Computed values

When Hf₃ZrN₂ [C2/m] is calculated with r²SCAN, the E_f is -1.36 eV per atom.

We ran r2SCAN+rVV10 on AgNO₂ [Imm2] and found that its E_f is -0.18 eV per atom. Experimentally, it has a formation enthalpy of -44.4 kJ/mol (298.15 K).

When GeIrSe [P2₁] is calculated with G0W0 from r2SCAN (with r2SCAN's spin-orbit coupling added), the computed minimum direct band gap (G0W0+SOC) is 1.17 eV and the computed G₀W₀+SOC gap difference E_g(direct) − E_g(fundamental) is 0.00 eV.

We ran r2SCAN+rVV10 on ramsdellite TiO₂ (102) [Pnma] and found that its surface formation energy is 0.92 J m-2. Measurements on TiO2 (rutile, P42/mnm) find a mean surface energy of 2.2 J/m² (anhydrous surface).

We ran r²SCAN on TiW3 [Fm-3m] and found that its compression modulus is 262 GPa.

We ran r2SCAN+rVV10 on CdZnGe₂As₄ (103) [I4̄] and found that its surface formation energy is 0.82 J m-2.

When the (105) surface of RbAuSn3 [I4mm] is calculated with r²SCAN, the surface formation energy is 0.44 J m-2.

We ran r²SCAN on Pt₅GeP [P4/mmm] and found that its V/N is 15.3 Å^3/atom.

We ran r²SCAN on NbMoB (061) [Cmcm] and found that its surface formation energy is 3.33 J m-2.

We ran r²SCAN on Ho₅AsS₄ [Immm] and found that its compression modulus is 102 GPa.

When YTh2 [P-3m1] is calculated with r2SCAN+D4, the modulus of elasticity in shear is 33 GPa and the elastic modulus is 82 GPa.

When neutral V_{Sb} in SrPd₆Sb₄ [P6̄m2] is calculated with r²SCAN, the net magnetic moment of the vacancy supercell relative to the pristine supercell is 0.00 μ_B.

When Mn₃WO₆ (123̄2) [R3̄] is calculated with r²SCAN (remark: perhaps lowered by a distortion), the surface formation energy is 0.88 J m-2.

When Ba₂GeAs₂ [P2₁/c] is calculated with r²SCAN, the ρ is 5.19 g/cm^3, the energy relative to competing phases is -16 meV per atom and the cohesive energy is 3.84 eV per atom.

When pyrochlore Y2Ge2O7 [Fd-3m] is calculated with r2SCAN, of the electrons alone, at long wavelengths, the refr. index is 2.020 and the birefringence Δn is 0.000. In the lab, Y2Ge2O7 (P41212) shows a refractive index of 1.84.

We ran r²SCAN on ScNi6Ge4 [R-3m] (remark: the magnetic order is undecided) and found that its maximum local magnetic moment is 0.19 μ_B, its saturation magnetic polarisation J_s is 0.11 T, its modulus of the electron spin polarization P(E_F) is 10 % and its energy of the lowest non-ferromagnetic order relative to the ferromagnetic state is 1 meV per magnetic atom.

We ran r2SCAN+rVV10 on Y₆WO₁₂ (0001) [R3̄] and found that its semilocal EA is 2.91 eV and its VBM depth below vacuum (semi-local functional) is 6.36 eV.

When MgV2O5 [Cmcm] (start: r²SCAN) is calculated with spin-polarised G0W0 from r2SCAN (with r2SCAN+U's spin-orbit coupling added), the r2SCAN+G0W0 band gap with SOC is 3.51 eV, the splitting between majority- and minority-spin CBMs in r²SCAN-based G0W0 with spin-orbit interaction is 0.00 eV and the spin-orbit-corrected offset of the lowest empty d level above E_C in single-shot GW starting from r2SCAN is 0.00 eV.

We ran r²SCAN on VRhAs [Pnma] and found that its compression modulus is 170 GPa.

We ran HSE on OsSbTe [P2₁/c] and found that its computed band gap is 1.54 eV.

When Hf₃V₂Ga₆ [Pmmn] is calculated with r²SCAN, the compression modulus is 123 GPa.

We ran the study of a defect (r2SCAN, along one configuration coordinate) on vanadium replacing Sn in rutile SnO₂ and found that its defect emission linewidth (FWHM) at T = 300 K is 0.56 eV and its Huang–Rhys parameter S of the defect center is 9.4.

When Sr₃SiO₅ [I4/mcm] is calculated with r²SCAN, the self-trapped hole level depth is 1.88 eV and the hole self-trapping energy is 0.78 eV.

When chalcopyrite AgGaSe₂ [I4̄2d] is calculated with r²SCAN, the V/N is 24.9 Å^3/atom. Experimentally, it has a volume of 24.26 Å³/atom (diffraction).